Simulation summary

Compound & Space group & experiment & Theory & Remark & Calculated band gap [eV] \\
\hline
PdGeSe & P2$_1$3 & - & HSE06 & - & 0.1 \\
SnGe3Si4 & I-42m & - & HSE06 & - & 1.1 \\
GeSi3C4 & Pmn21 & - & G0W0 with spin-orbit coupling & - & 3.5 \\
LiCuFeSnS$_4$ & I$\bar{4}$ & - & r2SCAN & - & 0.5 \\
LiCa$_2$In & Fm$\bar{3}$m & - & HSE06 & - & 0.0 \\
zincblende BeTe & - & band gap = 2.7 eV (zincblende) & HSE06 & - & 2.7 \\
IrBO3 & R-3c & - & HSE06 & - & 3.6 \\
LaAcAl$_2$O$_6$ & Fm$\bar{3}$m & - & HSE06 & - & 5.2 \\
Ta3NbTc4 & Im-3m & - & r2SCAN & - & 0.0 \\
Nd(OH)$_3$ & P6$_3$/m & - & HSE06 & 4f levels left out & 5.4 \\
SrPbLa2Ni2Ru2O12 & P1 & - & HSE06 & - & 1.9 \\
BiScTe$_3$ & R3m & - & HSE06 & without spin-orbit coupling & 1.3 \\
Ti$_5$WO$_{13}$ & P$\bar{1}$ & - & HSE06 & - & 3.6 \\
HfTa6TeO20 & P-4m2 & - & evGW0 & - & 2.3 \\
TbInF$_4$ & Cm & - & DD-r2SCANH & 4f levels left out & 4.0 \\
WS4 & Ibam & - & HSE06 & - & 0.0 \\
FeAu$_2$RhO$_4$ & R$\bar{3}$m & - & r2SCAN+U & - & 0.7 \\
Na2BiSbS4 & P21/m & - & G0W0 with spin-orbit coupling & - & 1.8 \\
B-Ta$_2$O$_5$ & - & Ta2O5 (phase not stated): band gap = 4.2 eV (300 K) & HSE06 & - & 4.7 \\
CuScGaF7 & P-1 & - & HSE06 & - & 3.9 \\
Ta2Mo4C3N3 & Amm2 & - & r2SCAN & - & 0.0 \\
Ag$_6$Sn & R$\bar{3}$m & - & r2SCAN & - & 0.0 \\
KSr$_3$Ti$_2$Ta$_2$O$_{12}$ & R$\bar{3}$m & - & r2SCAN & - & 0.0 \\
NaCaMgSbO & Pmmm & - & r2SCAN+rVV10 & - & 0.0 \\
zincblende GaAs & F$\bar{4}$3m & band gap = 1.42 eV (zincblende, 300 K, spectroscopic ellipsometry) & an optimally tuned hybrid with spin-orbit coupling & - & 1.3 \\
CdZnInSbTe$_2$ & Cc & - & DD-r2SCANH with spin-orbit coupling & - & 1.3 \\
KCu$_2$ScB$_2$S$_6$ & P$\bar{3}$ & - & HSEsol & - & 2.6 \\
Au$_3$In$_2$Tb & P6$_3$/mmc, hexagonal & - & r2SCAN & 4f levels left out & 0.0 \\
CsEr$_2$TaW$_2$O$_{12}$ & C2/c & - & PBE0 & 4f levels left out & 6.5 \\
Sc$_7$Si$_{12}$ & P6/m & - & PBEsol & - & 0.0 \\
GeI$_2$ & R$\bar{3}$m & GeI2 (P-3m1): band gap = 2.59 eV (optical measurement) & rev-vdW-DF2 & - & 1.9 \\
GaSbTe & Pnma & - & HSE06 & - & 0.7 \\